DFT results

When B1 C1 Sc6 [P2/m, monoclinic] (biaxial ε_∥ = -0.8%, (001) plane) is calculated with DFT (r2SCAN), the average volume per atom is 20.4 Å^3/atom.
When C1 Ge1 Si2 [C2/m, monoclinic] is calculated with LAK, the mean Fermi speed is 7.698 10⁵ m/s.
When Bi1 Sb1 Te1 [Pnma, orthorhombic] is calculated with vdW-DF2, the average volume per atom is 40.1 Å^3/atom.
We ran TM on Ag1 In1 Se1 Te1 [R3m, rhombohedral] (biaxial ε_∥ = +1.2%, (0001) plane) and found that its density of states within about 0.2 eV of the Fermi energy is 0.254 states/eV per atom, its E(ε) − E(0) is 1.872 meV per atom and its avg. in-plane stress (+ = tension) is 0.832 GPa.
We ran DFT (r2SCAN) on Fe1 Mn1 Mo1 Zn1 [F-43m, cubic] (remark: doubtful) and found that its lowest optical-branch frequency at the BZ center (negative for an imaginary mode) is 174.5 cm-1.
We ran DFT-PBEsol on Ag3 Te4 V1 [P-43m, cubic] and found that its incompressibility is 22 GPa.
We ran rev-vdW-DF2 on Ag3 Hf1 [Pm-3m, cubic] and found that its density of states within about 0.2 eV of the Fermi energy is 1.195 states/eV per atom and its mean Fermi speed is 3.264 10⁵ m/s.
When S6 Se1 Sn4 Te1 [R3m, rhombohedral] is calculated with PET-OMat-S (machine-learned potential), the average volume per atom is 26.0 Å^3/atom.
We ran DFT (LDA) on La2 Mo1 O2 [I4/mmm, tetragonal] (remark: doubtful: a missing or small moment may come from starting with too little spin, or none) and found that its density of states within about 0.2 eV of the Fermi energy is 1.463 states/eV per atom.
When HfGeO4 [I41/a] (-1.2% biaxial strain in the (110) plane) is calculated with DFT (r2SCAN), the average volume per atom is 10.1 Å^3/atom. Experiment gives unstrained HfGeO4 (I41/a) a volume of 10.34 Å³/atom (diffraction).
We ran hybrid DFT (HSE06) on C1 Gd2 N2 O2 [P-3m1, trigonal] (biaxial ε_∥ = +1.5%, (0001) plane) and found that its net magnetization is 2.00 Bohr magnetons per atom.
When BeCN2 [I-42d] (+1.5% biaxial strain in the (001) plane) is calculated with hybrid DFT (HSE06), the calculated min. direct gap is 5.994 eV, the harmonic mean of the directional hole effective masses is 1.791 m0, the E(ε) − E(0) is 1.316 meV per atom and the avg. in-plane stress (+ = tension) is 1.730 GPa.
When Nb1 Rh6 Ti1 Tl4 [Cmmm, orthorhombic] is calculated with hybrid DFT (HSE06), the average volume per atom is 16.9 Å^3/atom.
We ran DFT-PBEsol on O10 Sr4 Zr3 [I4/mmm, tetragonal] (ε_[100] = +1%, uniaxial) and found that its calculated band-gap energy is 3.16 eV.
When A15 trimolybdenum silicide [Pm-3n, cubic] (biaxial ε_∥ = +1.5%, (001) plane) is calculated with DFT (r2SCAN), the density ρ is 8.784 g/cm^3, the ⟨d_NN⟩ is 2.525 Å, the min. Si–1NN distance is 2.722 Å, the longest Si–X distance (X = first-shell neighbor) is 2.776 Å and the strain component in the direction normal to (001) is -0.848 %. In experiments on unstrained Mo3Si (cubic, Pm-3n), the density is 8.97 g/cm³ (theoretical density).
We ran r²SCAN+D3(BJ) on Pt4 Se8 Ta1 Te2 [P3m1, trigonal] and found that its incompressibility is 41 GPa.
When C8H6BrN3O2 [P-1, triclinic] (pressure: 4 GPa) is calculated with r²SCAN+D3(BJ), the lowest optical-branch frequency at the BZ center (negative for an imaginary mode) is 57.97 cm-1.
We ran HSE06+D3(BJ) on C6H6N2OS2 [P2_1, monoclinic] (pressure: 2 GPa) and found that its average volume per atom is 10.1 Å^3/atom. In experiments on C6H6N2OS2 (P21) at ambient pressure, the volume is 11.79 Å³/atom (203 K, diffraction).
We ran r²SCAN+D3(BJ) on C38H40Cl6N6O2S2 [P-1] (remark: doubtful: the cell isn't fully relaxed) and found that its electron effective mass is 1.04 m0.
We ran rev-vdW-DF2 on Cu1 P2 Sc1 Se6 [P-31c, trigonal] (using the ScAgP2Se6 cell parameters) and found that its calculated band-gap energy is 0.74 eV.
We ran optPBE-vdW on PbO [Fm-3m] (on the lattice of BaO) (remark: doubtful: the gap is so narrow that the bands may be crossed or inverted) and found that its calculated min. direct gap is 0.136 eV. When unstrained PbO (P4/nmm) is measured, the smallest direct gap is 2.84 eV (300 K, optical absorption).
We ran hybrid DFT (HSE06) on Bi1 I6 In1 K2 [R3, rhombohedral] and found that its calculated min. direct gap is 1.859 eV and its harmonic mean of the directional hole effective masses is 0.251 m0.
We ran DFT-PBEsol on a two-dimensional (2D) nanosheet of Mo1 S3 Se1 W1 (uniaxial strain of -2% in the sheet plane, transverse to the shortest primitive vector) (remark: doubtful) and found that its VBM depth below vacuum is 5.85 eV.
We ran DFT-PBEsol on Cu2 O3 Sr1 [Pmmn, orthorhombic] (pressure: 10 GPa) and found that its density of states within about 0.4 eV of the Fermi energy is 0.295 states/eV per atom.